Calculated properties

Q: What does HSE06 give for the (001) surface of Fe3Co2 [I4/mmm] (14.1 Å film)?
A: The calculated electronic band gap is 0.00 eV.

Q: What does PBEsol give for a neutral vacancy on the Ta sublattice (VTa) in Ta₂Pt₉Ag [P4/mmm] (24-site supercell)?
A: The density of states within about 0.4 eV of the Fermi energy is 0.727 states/eV per atom.

Q: What does r2SCAN+SOC give for a neutral Zr antisite on the Ga site (ZrGa) in Zr₅Ga₂Sb [Fmmm] (relative to the pure elements, supercell of 32 atoms) (remark: doubtful: it includes the strain energy of another functional's geometry)?
A: The energy of formation is 2.13 eV.

Q: What does PBEsol give for MgCd₂Te₃(110) surface [Cmc2₁] (4.5 Å thick film)?
A: The electron affinity (EA) is 3.24 eV.

Q: What does r2SCAN+SOC give for Ga at the Sn position (GaSn) in La₃Sn₄Bi [I4/mcm] (1/16 substitution) (remark: doubtful: it includes the strain energy of another functional's geometry)?
A: The substitution energy E_sub is -0.09 eV.

Task: estimate the r²SCAN result for copper niobate(100) surface [P1̄] (14.6 Å thick film) (remark: not the ground state).
Answer: magnetic moment 0.11 Bohr magnetons per atom

Q: What does r2SCAN+rVV10 give for Sc₂IrAl [P4/mmm] (remark: doubtful: it includes the strain energy of another functional's geometry)?
A: The E_form is -0.83 eV/atom.

Q: What does r²SCAN give for a neutral vacancy on the Rh sublattice (VRh) in RuRhGa₂ [P4/mmm] (32-site supercell)?
A: The density of states within about 0.4 eV of the Fermi energy is 0.398 states/eV per atom.

Q: What does HSE06+D3(BJ) give for a neutral vacancy on the Pt sublattice (VPt) (next to 6 S) in Hf₃Pt₂S₃Se₇ [P3m1] (relative to the pure elements, supercell of 45 atoms) (remark: doubtful: it includes the strain energy of another functional's geometry)?
A: The energy of formation is 5.99 eV.

Q: What does r²SCAN give for a neutral vacancy on the Pd sublattice (VPd) (site 3 of 4) in Mg₂MoPd₉ [P4/mmm] (48-site supercell)?
A: The average displacement of first-nearest-neighbor atoms away from the defect site is -0.027 Å and the greatest distance moved by any host atom is 0.066 Å.

Q: What does SevenNet-l3i5 (machine-learned potential) give for Ba₂CaCu₂ZnO₆(101) surface [P4/mmm] (11.0 Å thick film)?
A: The E_surf is 0.63 J/m2.

Q: What does r2SCAN+rVV10 give for TaNbVWTe₈ [Cm]?
A: The E_form is -0.35 eV/atom.

Q: What does r2SCAN+rVV10 give for La₃Ni₃Ge₂(010) surface [Cmcm] (10.3 Å thick film)?
A: The density of states within about 0.2 eV of the Fermi energy is 0.680 states/eV per atom.

Task: estimate the r2SCAN-L result for Pt₅In [C2/m] (remark: doubtful: it includes the strain energy of another functional's geometry).
Answer: E_form -0.24 eV/atom

Q: What does HSE06 give for a neutral vacancy on the Ni sublattice (VNi) in PdNi₃GeSi₃ [R3] (32-site supercell) (remark: doubtful: the average over energy may be far from the value at the Fermi level itself, and can even change the other way)?
A: The density of states within about 0.4 eV of the Fermi energy is 0.272 states/eV per atom.

Task: estimate the r2SCAN+SOC result for the (10-10) surface of Mg2Ga [P-62m] (20.1 Å film).
Answer: work function φ 3.91 eV

Task: estimate the r²SCAN result for the (100) surface of Ir2CoZn [I-4m2] (3.7 Å film).
Answer: density of states within about 0.2 eV of the Fermi energy 0.765 states/eV per atom, degree of spin polarisation around E_F 25.88 % and maximum local spin moment 1.950 Bohr magnetons

Q: What does r²SCAN give for the (010) surface of Cu5P2 [Ibam] (11.1 Å film)?
A: The work function φ is 4.55 eV.

Q: What does PBEsol give for Li₂AgAsSe₄ [I4̄2m]?
A: The elastic tensor component C33 is 37.08 GPa, the elastic tensor component C44 is 6.98 GPa, the maximum zone-centre vibrational frequency of the computational cell is 383.7 cm⁻¹, the Poisson's ratio ν_H in the Hill approximation is 0.390, the aggregate compressional wave velocity V_P is 3.218 km s⁻¹ and the transverse wave speed c_T in a polycrystalline solid is 1.365 km s⁻¹.

Q: What does r²SCAN give for As substituting for P (site 1 of 2) in Y5HfP6 [C2/m] (1 in 18)?
A: The density of states within about 0.4 eV of the Fermi energy is 0.172 states/eV per atom.

Q: What does optPBE-vdW give for the (110) surface of AuAlS2 [P2/c] (9.4 Å film)?
A: The ionisation energy is 5.99 eV.

Q: What does DSH give for Cu2SiS3 [Cmc21]?
A: The calculated maximum gap around the Fermi energy is 3.065 eV and the calculated ε(lowest unoccupied) − ε(highest occupied) is 3.065 eV.
Experimentally, Cu2SiS3 (Cc) has a band gap of 2.56 eV (powder).

Q: What does r2SCAN+rVV10 give for V₄Al₅(001) surface [I4/mmm] (7.1 Å thick film)?
A: The work function φ is 4.48 eV.

Task: estimate the mBEEF result for La at the Sr position (LaSr) (site 2 of 2) in BaSr₂Cu [R3m] (1/14 substitution) (remark: doubtful: it includes the strain energy of another functional's geometry).
Answer: substitution energy E_sub 0.16 eV

Q: What does PBEsol give for the (110) surface of V5W4Cr [P4/mmm] (6.4 Å film)?
A: The work function φ is 4.93 eV.

Q: What does PBEsol give for Mg₅In(100) surface [Amm2] (4.8 Å thick film) (remark: doubtful)?
A: The density of states within about 0.2 eV of the Fermi energy is 0.668 states/eV per atom.

Q: What does r²SCAN give for the (110) surface of Nb3Cu2 [I4/mmm] (6.9 Å film)?
A: The E_surf is 2.06 J/m2.

Q: What does PET-OMAD-S (machine-learned potential) give for the (11-20) surface of Zr4GaSnC2 [P-6m2] (5.0 Å film)?
A: The E_surf is 2.10 J/m2.

Task: estimate the mBEEF result for HfC₂ [Cmmm].
Answer: density of states within about 0.4 eV of the Fermi energy 0.164 states/eV per atom

Task: estimate the SCAN+rVV10 result for Fe₂Sb₃(101̄1) surface [R3̄c] (10.4 Å thick film).
Answer: density of states within about 0.2 eV of the Fermi energy 0.612 states/eV per atom, degree of spin polarisation around E_F -20.50 % and maximum local spin moment 2.581 Bohr magnetons

Task: estimate the LDA result for the (101) surface of Y2SiS [I41/amd] (10.1 Å film).
Answer: density of states within about 0.2 eV of the Fermi energy 0.330 states/eV per atom

Task: estimate the LDA result for the (110) surface of BaMg3 [Fm-3m] (11.0 Å film).
Answer: density of states within about 0.2 eV of the Fermi energy 0.850 states/eV per atom